Simulation summary

According to PBE, the (11-20) facet of rhombohedral ordered PbS0.5Se0.5 (No. 166) (6.5 Å thin film) has a mean distance to the nearest neighbour of 2.926 Å, a distance between the film's outermost nuclei of 4.300 Å and a shortest distance between two atoms of 2.878 Å.
At the PET-OMat-S (machine-learned potential) level, orthorhombic intermetallic Co3Cu2AgSn2 (No. 25) shows a formation energy of 0.14 eV per atom.
At the HSE06 level, the (11-20) facet of rhombohedral yttrium aluminum nitride (YAlN2) (No. 166) (9.6 Å thin film) shows an electron affinity of 1.52 eV.
According to PET-OMat-S (machine-learned potential), rhombohedral cobalt platinum silicide (CoPtSi4) (No. 166) has a volume of 14.5 Å³ per atom.
At the HSE06@PBE level, a 2D form of monoclinic HfZrSSe3 (No. 6) (2-layer slab) shows a theoretical band gap of 1.25 eV.
According to PBEsol, orthorhombic ruthenium molybdenum silicide (RuMo3Si8) (No. 65) has a formation energy of -0.25 eV per atom.
According to r2SCAN, the (001) facet of tetragonal barium molybdenum sulfide (BaMoS4) (No. 88) (8.1 Å thin film) has a mean distance to the nearest neighbour of 2.346 Å, a distance between the film's outermost nuclei of 6.668 Å and a shortest distance between two atoms of 2.176 Å.
According to HSE06@PBE, MgZn3O4 (Cmc21) has a theoretical band gap of 3.14 eV. When Mg0.25Zn0.75O (alloy, wurtzite, P63mc) is measured, the band gap is 3.8 eV (film, 300 K, optical absorption).